Computed values

MACE-MPA-0 (machine-learned potential) gives MoN₅Ti₄ [I4/mmm] a second-order elastic constant C44 of 90.15 GPa, a Poisson's ratio (Hill) of 0.294, an isotropic aggregate V_P of 8.566 km/s, a transverse elastic wave velocity in the polycrystal of 4.626 km/s and a θ_D from the mean sound velocity of 721.0 K. DFT (r2SCAN) gives AsAu₃Ba₂Pb₄ [P4̄m2] a second-order elastic constant C44 of 13.15 GPa, a Poisson's ratio (Hill) of 0.397, an isotropic aggregate V_P of 2.547 km/s, a transverse elastic wave velocity in the polycrystal of 1.054 km/s and a θ_D from the mean sound velocity of 115.5 K. DFT (r2SCAN) gives Ni₇V [Fm3̄m] (remark: doubtful) a second-order elastic constant C44 of 143.9 GPa, a largest on-site spin moment of 0.972 μB, a Poisson's ratio (Hill) of 0.299, an isotropic aggregate V_P of 6.274 km/s, a transverse elastic wave velocity in the polycrystal of 3.360 km/s and a θ_D from the mean sound velocity of 506.7 K. PET-OMat-S (machine-learned potential) gives Al₂Cu₃Ti₅ [P3m1] a second-order elastic constant C44 of 37.90 GPa, a Poisson's ratio (Hill) of 0.396, an isotropic aggregate V_P of 4.952 km/s, a transverse elastic wave velocity in the polycrystal of 2.058 km/s and a θ_D from the mean sound velocity of 278.7 K. PET-OMAD-S (machine-learned potential) predicts that AlInPSb [P4̄m2] has a second-order elastic constant C44 of 34.49 GPa, a Poisson's ratio (Hill) of 0.297, a theoretical Vickers hardness (H_v, empirical model) of 4.076 GPa, an isotropic aggregate V_P of 4.537 km/s, a transverse elastic wave velocity in the polycrystal of 2.438 km/s and a θ_D from the mean sound velocity of 270.4 K. MACE-MPA-0 (machine-learned potential) gives Cu₄Rh₅ [I4/mmm] a second-order elastic constant C44 of 105.7 GPa, a Poisson's ratio (Hill) of 0.335, an isotropic aggregate V_P of 5.054 km/s, a transverse elastic wave velocity in the polycrystal of 2.517 km/s and a θ_D from the mean sound velocity of 354.6 K. SevenNet-l3i5 (machine-learned potential) gives Al5Ga2P6As [R3m] a second-order elastic constant C44 of 33.90 GPa, a Poisson's ratio (Hill) of 0.288, a theoretical Vickers hardness (H_v, empirical model) of 5.940 GPa, an isotropic aggregate V_P of 6.632 km/s, a transverse elastic wave velocity in the polycrystal of 3.619 km/s and a θ_D from the mean sound velocity of 434.6 K. Measurements on RhGe4 (P3121) find a Debye temperature of 340 K (polycrystal, calorimetric, low-temperature specific heat). DFT-PBEsol gives RhGe4 [P3121] a second-order elastic constant C44 of 57.78 GPa, a Poisson's ratio (Hill) of 0.309, an isotropic aggregate V_P of 4.831 km/s, a transverse elastic wave velocity in the polycrystal of 2.538 km/s and a θ_D from the mean sound velocity of 327.6 K. PET-OMat-S (machine-learned potential) gives NiOsPt₆ [P4/mmm] a second-order elastic constant C44 of 104.7 GPa, a Poisson's ratio (Hill) of 0.348, an isotropic aggregate V_P of 4.245 km/s, a transverse elastic wave velocity in the polycrystal of 2.051 km/s and a θ_D from the mean sound velocity of 279.1 K. PET-OMAD-S (machine-learned potential) predicts that LaPdPb [P-6m2] has a second-order elastic constant C44 of 27.30 GPa and a Poisson's ratio (Hill) of 0.422. SevenNet-l3i5 (machine-learned potential) gives Lu₅PSe₄ [I4/mmm] a second-order elastic constant C44 of 17.67 GPa, a Poisson's ratio (Hill) of 0.334, an isotropic aggregate V_P of 3.721 km/s, a transverse elastic wave velocity in the polycrystal of 1.860 km/s and a θ_D from the mean sound velocity of 220.9 K. EAM (force field) predicts that Fe7Co [R-3m] has a second-order elastic constant C44 of 67.30 GPa, a Poisson's ratio (Hill) of 0.305, an isotropic aggregate V_P of 5.906 km/s, a transverse elastic wave velocity in the polycrystal of 3.125 km/s and a θ_D from the mean sound velocity of 458.7 K. PET-OMAD-S (machine-learned potential) predicts that AlIrTaTc [P4₂/mmc] has a second-order elastic constant C44 of 127.0 GPa, a Poisson's ratio (Hill) of 0.282, an isotropic aggregate V_P of 5.432 km/s, a transverse elastic wave velocity in the polycrystal of 2.992 km/s and a θ_D from the mean sound velocity of 405.5 K. MACE-MPA-0 (machine-learned potential) predicts that BrCsGeO₆ [P312] has a second-order elastic constant C44 of 4.85 GPa, a Poisson's ratio (Hill) of 0.345, an isotropic aggregate V_P of 3.964 km/s, a transverse elastic wave velocity in the polycrystal of 1.928 km/s and a θ_D from the mean sound velocity of 251.7 K. In the lab, MgY (Pm-3m) shows a C44 of 39 GPa. DFT (r2SCAN) gives B2 MgY [Pm3̄m] a second-order elastic constant C44 of 44.83 GPa, a Poisson's ratio (Hill) of 0.247, an isotropic aggregate V_P of 4.841 km/s, a transverse elastic wave velocity in the polycrystal of 2.807 km/s and a θ_D from the mean sound velocity of 306.3 K. SevenNet-0+D3(BJ) (machine-learned potential) gives NaAlTe2 [P-3m1] a second-order elastic constant C44 of 19.83 GPa, a Poisson's ratio (Hill) of 0.322, an isotropic aggregate V_P of 3.877 km/s, a transverse elastic wave velocity in the polycrystal of 1.988 km/s and a θ_D from the mean sound velocity of 222.8 K.